[GGA-PBEsol] Al6AuCuHf4 (C2/m), -0.5% (001) biaxial strain: V/N = 16.5 Å³ per atom
[GFN1-xTB (tight binding)] ordered In0.5Ga1.5O3 (Cm), +1% (010) biaxial strain: V/N = 12.0 Å³ per atom
[PET-OMAD-S (machine-learned potential)] Y2TaAsO8 (Cm), -1% biaxial strain in the (100) plane: V/N = 12.0 Å³ per atom
[MACE-MPA-0 (machine-learned potential)] ordered Ta1.5Nb0.5S5 (Pmm2): V/N = 24.9 Å³ per atom
[GGA-PBE] ordered ZnSe0.25Te0.75 (R3m), -0.75% uniaxial strain parallel to [0001]: V/N = 27.9 Å³ per atom
[GGA-PBEsol] ordered Hg0.25Cd0.75S0.5Se0.5 (Pmm2): V/N = 26.7 Å³ per atom
[MACE-MPA-0+D3(BJ) (machine-learned potential)] AlAs2Ga2P (Imm2): V/N = 21.9 Å³ per atom
[PET-MAD-S 1.6 (machine-learned potential)] HfIn2MgO6 (P-3m1): V/N = 12.7 Å³ per atom
[r²SCAN+rVV10] AlN3P2 (Fmm2): V/N = 10.9 Å³ per atom
[PET-OMat-S (machine-learned potential)] gamma-Y2Si2O7 (P21/c): V/N = 13.2 Å³ per atom [observed: Y2Si2O7 (C2/m): volume = 12.92 Å³/atom (280 K, diffraction)]
[PBE+U] AlF6MnNa (P321): V/N = 12.5 Å³ per atom
[PET-OMat-S (machine-learned potential)] CoFePd (Imm2): V/N = 12.0 Å³ per atom
[rigid-ion Morse (force field)] Sc2O3 (scandium sesquioxide) (R3m), +1.2% uniaxial strain parallel to [11-20]: V/N = 12.7 Å³ per atom [observed: unstrained Sc2O3 (Ia-3): volume = 11.89 Å³/atom (296 K, diffraction)]
[r2SCAN meta-GGA] Ce3O8Zr (C2/m), under 10 GPa pressure: V/N = 12.2 Å³ per atom
[GGA-PBEsol] Na3SbO4 (trisodium antimonate) (P-43n): V/N = 15.1 Å³ per atom [observed: Na3SbO4 (P2/c): volume = 12.21 Å³/atom (diffraction)]
[MACE-MPA-0 (machine-learned potential)] RbSn2PCl6 (P4/mmm): V/N = 32.6 Å³ per atom
[r2SCAN meta-GGA] MnSiN2 (manganese silicon nitride) (Pna2_1), AFM, alternating (001) planes: V/N = 10.8 Å³ per atom [observed: MnSiN2 (Pna21): volume = 10.83 Å³/atom (diffraction)]
[AM05] Na2GeO3 (sodium metagermanate) (Cmc2_1): V/N = 14.1 Å³ per atom [observed: volume = 13.78 Å³/atom (diffraction)]
[GGA-PBE] Ge6NdNi6 (Cmcm): V/N = 14.3 Å³ per atom
[PET-OMat-S (machine-learned potential)] Fe2PtNi (Cmmm), -1% uniaxial strain along [001]: V/N = 12.6 Å³ per atom
[vdW-DF-cx] ordered In0.75Ga0.25As (P-43m): V/N = 27.7 Å³ per atom
[SevenNet-0 (machine-learned potential)] GeN4Si2 (Pm): V/N = 11.3 Å³ per atom
[GGA-PBE] AsBr9Cs3Sb (P3m1): V/N = 39.1 Å³ per atom
[GGA-PBEsol] Ba3HfO9Ti2 (Cm), -0.75% (001) biaxial strain: V/N = 13.1 Å³ per atom
[GGA-PBE] O6Pb2TaY (P4/mmm), under 12 GPa pressure: V/N = 14.0 Å³ per atom
[PET-MAD-S 1.6+D3(BJ) (machine-learned potential)] K5CuS3 (P-62m): V/N = 30.7 Å³ per atom
[MACE-MPA-0 (machine-learned potential)] AlLu2O6Sc (P-6m2): V/N = 12.3 Å³ per atom
[GGA-PBE] AgInLa2Sb4 (P-4m2), under 6 GPa pressure: V/N = 25.5 Å³ per atom
[PBE+D3] GeSSe (P3m1), -1.6% (0001) biaxial strain: V/N = 21.3 Å³ per atom
[SevenNet-0 (machine-learned potential)] Co2Fe3Ni7 (P-4m2), +1.2% (001) biaxial strain: V/N = 11.1 Å³ per atom
[PET-OMAD-S (machine-learned potential)] ordered In0.2Ga0.4Al0.4As (Cm), -2% (001) biaxial strain: V/N = 23.3 Å³ per atom
[GGA-PBEsol] HfNiGe2 (Pmn21), +1.2% uniaxial strain along [001]: V/N = 15.7 Å³ per atom